Simulation summary

crystal & symmetry & system & observed & method & remark & result \\
\hline
Ag4Li3Zn & Im-3m & - & - & DFT (PBEsol) & - & average volume per atom 14.9 A^3/atom \\
TaAlB4 & Pmmm & - & - & DFT (PBE) & - & density of states N(E) averaged over approximately EF ± 0.4 eV 0.197 states/eV per atom \\
TiCrAlC & P-3m1 & (10-10) surface, 7.7 Å film & - & DFT (PBE) & doubtful & E_vac − EF 3.89 eV \\
rhombohedral germanium telluride & - & point defect Sb_Te, (0001)-oriented, in-plane biaxial strain of +1%, 1 of 16 sites doped & - & optB88-vdW & doubtful: it includes the strain energy of another functional's geometry & substitution energy 1.03 eV \\
GST & Cm & - & Ge2Sb2Te5 (alloy, P-3m1): optical gap = 0.57 eV (optical measurement) & HSE06 hybrid DFT & - & computed energy gap 0.00 eV \\
GeSi5 (100) surface & Imm2 & 3.9 Å slab, dangling bonds saturated with H & - & DFT (PBEsol) & - & γ (relative to bulk and molecular H2) 0.198 J/m^2 \\
Li2CS2O & Cc & - & - & DFT (PBEsol) & - & average volume per atom 14.8 A^3/atom \\
Si2GeSn & R3m & (11-20) surface, 8.3 Å film, hydrogen-capped & - & PBE+D3(BJ) & - & ionization potential 4.57 eV \\
Mg2PtSi & P63/mmc & (10-10) surface, 3.7 Å film & - & DFT (PBE) & doubtful & density of states N(E) averaged over approximately EF ± 0.2 eV 0.459 states/eV per atom \\
RuNiSi4 & P4/mmm & - & - & DFT (PBE) & - & density of states N(E) averaged over approximately EF ± 0.4 eV 0.354 states/eV per atom \\
ordered LiTa0.5Nb0.5O3 & Amm2 & point defect Nb_Li×, calculated in a cell of 30 atoms & - & vdW-DF-cx & - & computed maximum gap around the Fermi energy 2.206 eV; computed ε(lowest unoccupied) − ε(highest occupied) 0.320 eV \\
MgPb3O4 & I4mm & nanosheet, 2L & - & HSE06@PBE & - & computed energy gap 3.51 eV \\
CrSBr & Pmmn & sheet, 2 layers & - & rev-vdW-DF2 & - & ionization potential 5.88 eV \\
VAsBr & P3m1 & - & - & PBE+D2 & - & magnetization M 0.25 μ_B/atom \\
TiAlO3 (11-20) surface & R3c & t_film = 7.4 Å & - & MACE-MPA-0 (machine-learned potential) & - & surface energy γ 1.20 J/m^2 \\
titanium orthosilicate & Cmmm & - & - & DFT (PBE) & doubtful & mean clamped-ion dielectric constant 5.741 \\
Sn3S2Se4 & Cm & sheet, 1 layer & - & DFT-LDA & - & computed energy gap 0.79 eV \\
ordered Ge0.5Sn2.5N4 & F-43m & point defect Ge_Sn× (4-fold site), relative to the pure elements, supercell of 28 atoms & - & PBE+D3 & doubtful: it includes the strain energy of another functional's geometry & defect formation energy -0.06 eV \\
wurtzite mercury telluride & - & - & HgTe (F-43m): volume = 33.70 Å³/atom (diffraction) & PBEsol+D3 & - & average volume per atom 33.9 A^3/atom \\
GaAl2PAs2 & Cm & Te substituting for P, 11.1% Te & - & DFT-LDA & - & computed maximum gap around the Fermi energy 1.340 eV; computed ε(lowest unoccupied) − ε(highest occupied) 0.000 eV \\
Mg2ZnPAs & P3m1 & point defect As_Zn×, relative to the pure elements, supercell of 30 atoms & - & PET-OMat-S+D3(BJ) (machine-learned potential) & - & defect formation energy 1.76 eV \\
ordered Ge0.5Sn0.5O2 (010) surface & Cmmm & t_film = 6.6 Å & - & HSE06@PBE & - & ionization potential 9.04 eV \\
indium monotelluride & R3m & - & InTe (Fm-3m): volume = 29.22 Å³/atom (diffraction) & PBE+D3(BJ) & - & average volume per atom 35.2 A^3/atom \\
In6PAs5 & P1 & point defect P_As× (site 1 of 5), calculated in a cell of 24 atoms & - & HSE06 hybrid DFT & - & computed maximum gap around the Fermi energy 0.609 eV; computed ε(lowest unoccupied) − ε(highest occupied) 0.609 eV \\
ordered InSe0.75S0.25 & - & nanosheet & - & PBE0@PBE & doubtful & E_vac − E_CBM 3.83 eV \\
HfZrCN & P3m1 & Mo substituting for Hf, 1 in 9 & - & DFT (PBE) & - & density of states N(E) averaged over approximately EF ± 0.4 eV 0.312 states/eV per atom \\
LaSc2BiO6 & R3 & point defect Zr_Sc (site 2 of 2), 12.5% Zr-doped & - & DFT (PBEsol) & - & lattice parameter a 5.746 Å; c 14.03 Å; average bond length at the dopant site (6 nearest neighbors) 2.093 Å; relative variation of the volume per atom 0.056 % \\
Pt3Au2Cu & - & slab cut parallel to the (100) plane, film thickness ~9 Å, plane indexed on the ordered lattice & - & DFT (PBE) & doubtful & density of states N(E) averaged over approximately EF ± 0.2 eV 0.708 states/eV per atom \\
GdCo4Ni & Cmmm & - & - & WC & - & magnetization M 2.13 μ_B/atom \\
silver & - & slab cut parallel to the (111) plane, ca. 9 Å thick & - & DFT (PBE) & - & E_vac − EF 4.54 eV \\
MnFeNi6 & Fm-3m & - & - & DFT-LDA & - & density of states N(E) averaged over approximately EF ± 0.4 eV 0.833 states/eV per atom; spin polarization near EF -26.53 %; maximum local spin moment 3.333 μ_B \\
Ga3Al3P2As4 & P3m1 & - & - & DFT-LDA & doubtful: it includes the strain energy of another functional's geometry & formation energy -0.43 eV/atom \\